Simulation summary

| formula | symmetry | measured | method | remark | result |
|---|---|---|---|---|---|
| Sc₃PrS₆ | P2₁/m | - | DFT (r2SCAN) | - | ΔE(VB1–VB2) 0.33 eV |
| monoclinic Sn$_{4}$AuPd$_{2}$ | C2/m | - | DFT (r2SCAN) | - | volume 22.1 A^3/atom |
| Ni8Si2Sb | C2/m | - | DFT (r2SCAN) | - | optical absorption per unit volume of a small spherical particle in water between 400 and 700 nm 19 μm²/μm³; optical absorption per unit volume of a small spherical particle in water between 700 and 1350 nm 5.6 μm²/μm³ |
| Mn(BH4)2 | P-4n2 | - | DFT (r2SCAN) | - | rate of change of the band gap with pressure -101 meV/GPa; theoretical dE_g/d ln V 3.16 eV; theoretical direct band gap deformation potential ∂E$_{g}$,dir/∂ln V 2.68 eV; d(log moment)/d(log volume) 0.09; inverse volume compressibility 31.3 GPa |
| hexagonal Ru$_{3}$Y$_{3}$Ge$_{2}$Si | P$\bar{6}$2m | - | DFT (r2SCAN) | - | nearest-neighbour Ru–Si distance 2.48 angstrom; nearest-neighbour Ru–Ge distance 2.83 angstrom; nearest-neighbour Y–Ge distance 2.85 angstrom |
| orthorhombic Zn$_{5}$Mg$_{7}$La | Imm2 | - | DFT (r2SCAN) | - | shortest Zn–Zn distance 2.70 angstrom; nearest-neighbour Mg–Zn distance 2.79 angstrom; shortest Mg–Mg distance 2.90 angstrom; nearest-neighbour La–Mg distance 3.33 angstrom |
| YWO4Br | C2/m | - | DFT (r2SCAN) | elastically unstable | single-crystal elastic constant C44 13.4 GPa; single-crystal elastic constant C55 32.2 GPa; single-crystal elastic constant C66 0.6 GPa; single-crystal elastic constant C15 9.3 GPa; single-crystal elastic constant C25 -0.3 GPa; single-crystal elastic constant C35 -6.5 GPa |
| orthorhombic Y$_{4}$BTe$_{3}$ | Cmmm | - | r2SCAN+rVV10 | metallic, and in good metals electrons carry most of the heat | bulk/shear modulus ratio 1.58; longitudinal sound velocity v$_{L}$ 4.66 km s⁻¹; transverse acoustic velocity 2.73 km s⁻¹; mean acoustic wave velocity 3.03 km s⁻¹; Debye temperature θ$_{D}$ 301 K; minimum lattice thermal conductivity 0.63 W/m-K |
| orthorhombic PdMgYb | Pnma | - | DFT (r2SCAN) | - | number of electrons in occupied 5d states per Yb atom 1.9; ytterbium 5d band centre (filled states only, Fermi level at zero) -2.42 eV; number of electrons in occupied 4f states per Yb atom 13.7; ytterbium 4f band centre (filled states only, Fermi level at zero) -0.30 eV; number of electrons in occupied 4d states per Pd atom 9.5; palladium 4d band centre (filled states only, Fermi level at zero) -3.32 eV |
| YHfTiIr2 | I-4m2 | - | DFT (r2SCAN) | - | number of electrons in occupied 5d states per Ir atom 8.0; iridium 5d band centre (filled states only, Fermi level at zero) -3.25 eV |
| tetragonal CuPdScSi$_{2}$ | I$\bar{4}$m2 | - | DFT (r2SCAN) | - | ⟨V$_{Bader}$⟩(Sc) 11.5 Å3; ⟨V$_{Bader}$⟩(Pd) 18.9 Å3; ⟨V$_{Bader}$⟩(Cu) 13.1 Å3; ⟨V$_{Bader}$⟩(Si) 16.4 Å3 |
| monoclinic AlVTi | C2/m | - | DFT (r2SCAN) | - | ⟨V$_{Bader}$⟩(Ti) 12.8 Å3; ⟨V$_{Bader}$⟩(V) 16.1 Å3; ⟨V$_{Bader}$⟩(Al) 18.2 Å3 |
| trigonal Ta$_{3}$SeI$_{3}$Br$_{4}$ | P3m1 | - | r2SCAN + SOC | - | r2SCAN+SOC band gap 0.93 eV |
| hexagonal In$_{2}$RuHf$_{6}$ | P$\bar{6}$2m | - | DFT (r2SCAN) | - | heat of formation -0.30 eV/atom |
| ε-Ag2V4O11 | C2/m | Ag2V4O11 (C2/m): band gap 2.0 eV (nanostructure, diffuse reflectance) | hybrid DFT (HSE06) | - | theoretical E$_{g}$ (direct) 2.11 eV; theoretical SOC-corrected band gap 1.86 eV |
| Ti2Pd4Pt | C2/m | - | DFT (r2SCAN) | - | volume 15.0 A^3/atom |
| monoclinic UPaO$_{5}$ | C2/c | - | DFT (r2SCAN) | - | b-axis electron effective mass 1.1 m0; electron effective mass m$_{e}$* along the c direction 1.3 m0 |
| cubic MoTl$_{2}$LiF$_{6}$ | Fm$\bar{3}$m | - | r2SCAN+U | - | number of electrons in occupied 6s states per Tl atom 1.9; occupied Tl 6s band centre relative to the VBM -2.80 eV; number of electrons in occupied 6p states per Tl atom 0.4; occupied Tl 6p band centre relative to the VBM -4.33 eV; number of electrons in occupied 4d states per Mo atom 3.9; occupied Mo 4d band centre relative to the VBM -2.43 eV |
| orthorhombic Al$_{7}$Cu$_{5}$Np | Imm2 | - | DFT (r2SCAN) | - | number of electrons in occupied 6d states per Np atom 3.2; neptunium 6d band centre (filled states only, Fermi level at zero) -2.91 eV; number of electrons in occupied 5f states per Np atom 4.1; neptunium 5f band centre (filled states only, Fermi level at zero) -0.98 eV; number of electrons in occupied 3d states per Cu atom 9.7; copper 3d band centre (filled states only, Fermi level at zero) -3.87 eV |
| tetragonal InCuPt | P4/nmm | - | DFT (r2SCAN) | - | interband ε$_{2}$ at 3 eV 8.9; interband ε$_{2}$ at 5 eV 6.4 |
| tetragonal RhSmSi$_{3}$ | I4mm | - | DFT (r2SCAN) | - | resistivity–mean free path product along the worst axis 19.9 ×10⁻¹⁶ Ω m² |
| NiPdAs | Pnma | - | DFT (r2SCAN) | - | interband ε$_{2}$ at 0.5 eV 83; interband ε$_{2}$ at 0.75 eV 35; interband ε$_{2}$ at 1 eV 30; interband ε$_{2}$ at 1.25 eV 26; interband ε$_{2}$ at 1.5 eV 27; interband ε$_{2}$ at 2 eV 22 |
| tetragonal Al$_{2}$CuSe$_{4}$ | I$\bar{4}$2m | - | DFT (r2SCAN) | - | G 20.1 GPa; modulus of elasticity 52.3 GPa; Poisson ratio 0.30; theoretical density 4.40 g/cc; inverse volume compressibility 43.4 GPa; elastic anisotropy index Aᵁ 1.3 |
| double perovskite IrCuSr$_{2}$O$_{6}$ | - | - | DFT (r2SCAN) | - | heat of formation -1.81 eV/atom |
| tetragonal InTaNi$_{2}$ | P4/mmm | - | DFT (r2SCAN) | - | zz component of the Ni electric-field-gradient tensor in its principal axis system -2.74 ×10²¹ V/m²; nickel electric field gradient (EFG) asymmetry parameter 0.00; magnitude of C$_{Q}$(Ni) 10.7 MHz; highest-frequency Ni NQR line 5.36 MHz; zz component of the Ta electric-field-gradient tensor in its principal axis system 13.5 ×10²¹ V/m²; tantalum electric field gradient (EFG) asymmetry parameter 0.00 |
| monoclinic Sn$_{3}$In$_{7}$ | C2/m | - | DFT (r2SCAN) | - | number of electrons in occupied 5s states per In atom 1.3; indium 5s band centre (filled states only, Fermi level at zero) -4.67 eV; number of electrons in occupied 5p states per In atom 1.7; indium 5p band centre (filled states only, Fermi level at zero) -3.54 eV; number of electrons in occupied 5s states per Sn atom 1.5; tin 5s band centre (filled states only, Fermi level at zero) -6.84 eV |
| rhombohedral VNb$_{3}$Se$_{8}$ | R$\bar{3}$m | - | r2SCAN+rVV10 | - | volume 22.4 A^3/atom |
| MgHfCoPt | F-43m | - | DFT (r2SCAN) | - | Fermi-level density of states 0.31 per eV per atom |
| orthorhombic RuCr$_{2}$MnO$_{8}$ | Cmmm | - | r2SCAN+U | - | heat of formation -1.82 eV/atom |
| Ni3FeSe8 | C2/m | - | r2SCAN+rVV10 | - | ⟨V$_{Bader}$⟩(Ni) 10.4 Å3; ⟨V$_{Bader}$⟩(Fe) 10.1 Å3; ⟨V$_{Bader}$⟩(Se) 22.4 Å3 |
| orthorhombic ZnMgF$_{4}$ | Pnc2 | - | DFT (r2SCAN) | - | zz component of the Mg electric-field-gradient tensor in its principal axis system -0.22 ×10²¹ V/m²; magnesium electric field gradient (EFG) asymmetry parameter 0.71; magnitude of C$_{Q}$(Mg) 1.08 MHz; highest-frequency Mg NQR line 0.300 MHz; zz component of the Zn electric-field-gradient tensor in its principal axis system -1.34 ×10²¹ V/m²; zinc electric field gradient (EFG) asymmetry parameter 0.23 |
| Th2RuB10 | Pbam | - | DFT (r2SCAN) | - | optical absorption per unit volume of a small spherical particle in water between 400 and 700 nm 12 μm²/μm³; optical absorption per unit volume of a small spherical particle in water between 700 and 1350 nm 8.7 μm²/μm³ |